First-principles data

WC predicts that tetragonal CuYOSe (space group P4/nmm, tetragonal) (at 5 gigapascals) (remark: without LO-TO splitting) has an ω_max(Γ) of 551 cm^-1.
PBEsol predicts that Zn5S4Te (space group I-4) (remark: without LO-TO splitting) has an ω_max(Γ) of 326 cm^-1.
rVV10 gives trigonal Sc2O2Se (space group P-3m1, trigonal) (ε_[0001] = -2%, uniaxial) (remark: without LO-TO splitting) an ω_max(Γ) of 493 cm^-1.
rVV10 gives rhombohedral SiSTe (space group R-3m, rhombohedral) (+1.5% biaxial strain in (0001), no Poisson relaxation) (remark: without LO-TO splitting) an ω_max(Γ) of 382 cm^-1.
PBEsol predicts that tetragonal GaPdRuTi (space group I-4m2, tetragonal) (remark: without LO-TO splitting) has an ω_max(Γ) of 250 cm^-1.
PBEsol predicts that orthorhombic MgSiO3 perovskite (remark: without LO-TO splitting) has an ω_max(Γ) of 833 cm^-1. In experiments on MgSiO3 (R-3), the highest zone-centre phonon is 802 cm⁻¹ (powder, 293 K, Raman spectroscopy).
BEEF-vdW predicts that tetragonal Ga2AgLiTe4 (space group I-42m, tetragonal) (remark: without LO-TO splitting) has an ω_max(Γ) of 358 cm^-1.
PBEsol gives monoclinic In2ScGaN4 (space group Cm, monoclinic) ((100) biaxial strain, ε = +1%) (remark: without LO-TO splitting) an ω_max(Γ) of 586 cm^-1.